Computed values

compound & symmetry & case & method & remark & result & measured \\
\hline
Ga$_3$AlN$_2$P$_2$ & Cm, No. 8 & +1.5% strain along the [010] axis, no transverse cell relaxation & B1WC & - & calculated smallest direct gap 1.018 eV & - \\
YGaN$_2$ & P2/m, No. 10 & - & OFR2 & - & calculated smallest direct gap 0.955 eV & - \\
SrTlO$_6$I & P312, No. 149 & - & DFT (LDA) & - & calculated smallest direct gap 1.666 eV & - \\
Sc2GaAlN4 & P4/mmm & +2.4% biaxial strain in the (001) plane, other dimensions held & LAK & - & calculated smallest direct gap 1.352 eV & - \\
La$_3$O$_4$Br & P4/mmm, No. 123 & - & r2SCAN+D3(BJ)-ATM & - & calculated smallest direct gap 3.556 eV & - \\
cadmium carbodiimide & R$\bar{3}$m, No. 166 & (0001)-plane biaxial strain: +1%, cell clamped out of plane & MN12-SX & - & calculated smallest direct gap 3.230 eV & - \\
InGaP$_2$ & Pmc2$_1$, No. 26 & - & hybrid DFT (HSE06) & - & calculated smallest direct gap 1.835 eV & Ga0.5In0.5P (alloy, F-43m): band gap 1.9 eV (298 K, direct, random alloy (disordered Ga/In)) \\
SnSiO$_4$ & I$\bar{4}$, No. 82 & (001)-plane biaxial strain: +4.5%, cell clamped out of plane & GLLB-SC & - & calculated smallest direct gap 6.666 eV & - \\
magnesium carbodiimide & R$\bar{3}$m, No. 166 & biaxial ε$_∥$ = +1%, (0001) plane & GW (G₀W₀@PBEsol) & - & calculated smallest direct gap 6.478 eV & - \\
SrHfO3 & R-3 & +2% biaxial strain in the (0001) plane, other dimensions held & hybrid DFT (HSE06) & - & calculated smallest direct gap 5.957 eV & SrHfO3 (Pnma): band gap 6.1 eV (film, spectroscopic ellipsometry) \\
vanadia & P$\bar{1}$, No. 2 & ε_[100] = +2%, uniaxial & vdW-DF3-opt1 & - & calculated smallest direct gap 1.918 eV & unstrained V2O5 (Pmmn): smallest direct gap 2.3 eV (powder, diffuse reflectance) \\
Ga4NPAs2 & P-4m2 & - & SCAN & - & calculated smallest direct gap 0.263 eV & - \\
YAg$_2$GaS$_4$ & I$\bar{4}$, No. 82 & - & hybrid DFT (HSE06) & - & calculated smallest direct gap 2.901 eV & - \\
Be$_2$Pb$_2$P$_3$Sb & C2, No. 5 & - & HISS+SOC & doubtful & calculated smallest direct gap 0.570 eV & - \\
trigonal silver dicyanamide (AgC$_2$N$_3$) & - & ε_[1$\bar{1}$00] = +2%, uniaxial & DFT-PBEsol & - & calculated smallest direct gap 3.123 eV & - \\
BeMg$_2$Zn$_2$Te$_5$ & R3m, No. 160 & ε_[1$\bar{1}$00] = -1.2%, uniaxial & DSH & - & calculated smallest direct gap 3.131 eV & - \\
LiNbO3-type zinc metatitanate & - & - & hybrid DFT (HSE06) & - & calculated smallest direct gap 4.626 eV & ZnTiO3 (R-3): band gap 3.1 eV \\
diboron trisulfide & Cmc2$_1$, No. 36 & ε_[100] = -0.5%, uniaxial & hybrid DFT (HSE06) & - & calculated smallest direct gap 3.025 eV & - \\
In$_3$Al$_4$P$_7$ & R3m, No. 160 & ε_[1$\bar{1}$00] = +2.4%, uniaxial & hybrid DFT (HSE06) & - & calculated smallest direct gap 2.442 eV & - \\
MgZnO$_2$ & P$\bar{6}$m2, No. 187 & ε_[1$\bar{1}$00] = +2.4%, uniaxial & hybrid DFT (HSE06) & - & calculated smallest direct gap 3.716 eV & MgZnO2 (alloy, P63mc): band gap 4.5 eV (film) \\
LiNaMoO4 & I-4 & - & hybrid DFT (HSE06) & - & calculated smallest direct gap 6.239 eV & - \\
H$_4$SnNCl$_3$ & R3, No. 146 & under 4.5 GPa pressure & DFT (LDA) & - & calculated smallest direct gap 0.796 eV & - \\
Sn$_2$PtS$_3$Se$_3$ & Cm, No. 8 & biaxial ε$_∥$ = +1%, (001) plane & DD-r2SCANH & - & calculated smallest direct gap 1.900 eV & - \\
MgCu$_2$SiTe$_4$ & I$\bar{4}$2m, No. 121 & - & mBJ & - & calculated smallest direct gap 1.261 eV & - \\
Hf$_2$TiGeO$_8$ & Cmmm, No. 65 & - & MGGAC & - & calculated smallest direct gap 2.407 eV & - \\
Al4GeSiO10 & Amm2 & - & PBE0+SOC & - & calculated smallest direct gap 7.157 eV & - \\
OsP4 & C2221 & - & DD-RSH-CAM & - & calculated smallest direct gap 1.714 eV & OsP4 (h, triclinic, P-1): band gap 0.6 eV (powder, 450 to 500 K, thermal gap, twice the resistivity activation energy, resistivity vs temperature) \\
Ca$_4$BiTe$_2$Br & I4/mmm, No. 139 & - & HSEsol & - & calculated smallest direct gap 1.666 eV; hole mass (harmonic mean over directions) 0.449 m_e & - \\
MgLu$_2$O$_4$ & Fd$\bar{3}$m, No. 227 & - & mBJ & - & calculated smallest direct gap 5.435 eV & - \\
InGa3Te2Se2 & R3m & -1% biaxial strain in the (0001) plane & HSE06+D3(BJ) & - & calculated smallest direct gap 1.031 eV; energy relative to the unstrained cell 1.747 meV/atom; mean in-plane stress, positive in tension -1.056 GPa & - \\
Al$_2$Ga$_2$P$_3$As & P3m1, No. 156 & - & DFT-PBEsol & - & calculated smallest direct gap 1.323 eV & - \\
GaAlPSb & Pmm2 & +2% biaxial strain in the (010) plane & SCAN0 & - & calculated smallest direct gap 1.528 eV & - \\